InGa5Se4S2 in Cm, +3.6% biaxial strain in the (100) plane by r²SCAN+rVV10 -> calculated energy gap 1.02 eV
HgZn2S2Se in P3m1 by GW (G₀W₀@PBE) -> calculated energy gap 1.28 eV
Fe2Co21B6 in Fm-3m by rSCAN -> calculated energy gap 0.00 eV
Sr2MgReO6 in Fm-3m by LDA -> calculated energy gap 0.00 eV
CdPt2 in Fd-3m by revPBE -> calculated energy gap 0.00 eV
Ge2SnTiO6 in Fm-3m, at 3 GPa by r²SCAN+SOC -> calculated energy gap 2.24 eV
AlGa3N4 in P3m1 by PBE -> calculated energy gap 2.03 eV [measured: Al0.25Ga0.75N (alloy): optical gap 4.2 eV (film, nanostructure, 10 K, approximate absorption edge, waveguide layer in GaN quantum dot heterostructure, photoluminescence excitation)]
Cs4BiTaCl12 in R-3m, +1% biaxial strain in the (0001) plane, other dimensions held by PBE0@PBE -> calculated energy gap 3.11 eV
B3Al5N8 in Pm by HSE06 -> calculated energy gap 5.16 eV
Sn2GeTe3 in P-3m1, +2% biaxial strain in the (0001) plane by MS2 -> calculated energy gap 0.00 eV
AgAs2 in Pa-3 by PBEsol -> calculated energy gap 0.00 eV
Sr2GeTiO6 in P-3m1, on the lattice of Sr2GeMnO6 by HSE03 -> calculated energy gap 4.00 eV
wurtzite magnesia, +0.8% uniaxial strain along [0001] by GW (G₀W₀@PBE) -> calculated energy gap 5.69 eV [measured: unstrained MgO (Fm-3m): band gap 7.7 eV (approximate)]
zinc metasilicate (ZnSiO3) in Pnma by PBEsol -> calculated energy gap 3.73 eV
Nb5Cu4Si4 in I4/m, +0.5% biaxial strain in the (001) plane by PBE -> calculated energy gap 0.00 eV
SnSi5 in Imm2, -3% biaxial strain in the (001) plane by vdW-DF-cx -> calculated energy gap 0.00 eV
SnZnO2 in P21/m by PBE+D3(BJ) -> calculated energy gap 0.94 eV
ZrMoCS in P63mc, P3m1 order with 100% unlike pairs by PBE -> calculated energy gap 0.00 eV
GeSi3O8 in C2/m, -2.4% biaxial strain in the (001) plane, other dimensions held by HSE06@PBE -> calculated energy gap 6.73 eV
PbCdSSe in R3m, -1.5% biaxial strain in the (0001) plane by LAK -> calculated energy gap 1.15 eV
CsLaS2 in R-3m by HSE06@PBE -> calculated energy gap 3.31 eV
γ-C2S in Pnma, -3% biaxial strain in the (001) plane by HSE06@PBE -> calculated energy gap 6.14 eV
Hf2ZrTiO8 in C2/m, -2.25% biaxial strain in the (001) plane, other dimensions held by r2SCAN -> calculated energy gap 3.06 eV
MgCd2Zn3O6 in Cm, at 5 GPa by HSE06@PBE -> calculated energy gap 2.16 eV
rock salt calcium monotelluride by r²SCAN+D3(BJ) -> calculated energy gap 1.92 eV [measured: optical gap 4.1 eV]
InGaS2 in P-6m2 by PBE0 -> calculated energy gap 2.65 eV
BaTaO3 in Pm-3m, -2% biaxial strain in the (111) plane by PBEsol -> calculated energy gap 0.00 eV
Cs2SnI6 in Fm-3m by HSE06 -> calculated energy gap 0.99 eV
lead zirconate titanate 50/50 (Pb2ZrTiO6) in P4/mmm, at 4.5 GPa by PBE -> calculated energy gap 1.54 eV
MoSTe in P3m1, +1.5% biaxial strain in the (0001) plane by rev-vdW-DF2 -> calculated energy gap 0.00 eV
BiSbSeTe2, atomically thin sheet by WC -> calculated energy gap 0.69 eV
Si2CGe in P-6m2, at 4 GPa by vdW-DF-cx -> calculated energy gap 0.00 eV